Compound & Space group & Method & Compression modulus [GPa] & measured \\
\hline
EuMnO3 & Pnma & PBEsol, Reuss's bound at 300 K, on the crystal relaxed again in that & 163 & bulk modulus 185 GPa (orthorhombic distorted perovskite, powder, 298 K, Birch-Murnaghan fit, synchrotron high-pressure XRD) \\
InZr2C MAX phase & - & r²SCAN+D3 & 131 & bulk modulus 127 GPa (211 MAX phase, hexagonal, powder, high-pressure XRD in DAC) \\
mullite-type Mn2BiO5 & - & rev-vdW-DF2 & 149 & bulk modulus 138 GPa (synchrotron powder XRD in diamond anvil cell) \\
CuCa2O3 & Immm, #71 & optB88-vdW & 119 & - \\
skutterudite IrAs3 & - & SCAN & 150 & bulk modulus 150 GPa (skutterudite) \\
tetragonal GaAgS2 & - & SCAN & 70 & bulk modulus 66.8 GPa \\
rock-salt BaSe & Fm-3m, #225 & PBE & 36 & bulk modulus 43.4 GPa \\
W & Im-3m & vdW-DF-cx & 326 & bulk modulus 311.5 GPa \\
delafossite CoPdO2 & R-3m & PBEsol & 233 & bulk modulus 224 GPa (3-layer polytype, powder, high-pressure XRD to 10 GPa) \\
NaClO3 & P213 & r²SCANh & 31 & bulk modulus 24.6 GPa (isothermal) \\
L12 Al3Li & - & PBEsol & 67 & - \\
hcp Zn & P63/mmc & revPBE+D3, Reuss's bound, as under hydrostatic pressure & 84 & bulk modulus 59.8 GPa (300 K) \\
rutile GeO2 & P42/mnm & r²SCAN0 & 284 & bulk modulus 265 GPa (rutile, single crystal, isothermal, K' assumed 4, diamond anvil cell XRD) \\
TbB4 & P4/mbm & RPBE & 172 & bulk modulus 176.1 GPa (powder, 295 K, diamond-cell XRD to 10 GPa) \\
AlB2-type CrB2 & P6/mmm, #191 & LDA & 296 & bulk modulus 230 GPa (powder, high-pressure X-ray diffraction) \\
LiH & Fm-3m, #225 & vdW-DF2 & 35 & bulk modulus 33.6 GPa (polycrystal, 298 K, isothermal, 7Li isotope, Murnaghan fit, static compression) \\
MnBaF4 & Cmc21, #36 & PBE & 52 & - \\
rock-salt SnTe & Fm-3m & HSE06+D3 & 51 & bulk modulus 42 GPa (rock-salt) \\
perovskite OsNaO3 & - & HSE06 & 171 & bulk modulus 152 GPa (orthorhombic perovskite, synchrotron XRD compression to 41 GPa) \\
Ta & Im-3m & HSE06 & 204 & bulk modulus 196 GPa (298 K) \\
thenardite-type Cd2SiO4 & - & PBEsol, Reuss's bound, as under hydrostatic pressure & 117 & bulk modulus 119.5 GPa (by diffraction, on a single crystal) \\
ferroelectric NaNO2 & - & PBE+D3 & 28 & bulk modulus 21.9 GPa (single crystal, diamond-anvil single-crystal XRD) \\
Be4B & P4/nmm, #129 & RPBE & 134 & bulk modulus 123 GPa (298 K, adiabatic) \\
ilmenite TiFeO3 & R-3, #148 & BEEF-vdW, under hydrostatic pressure & 154 & bulk modulus 170 GPa (ilmenite, 298 K) \\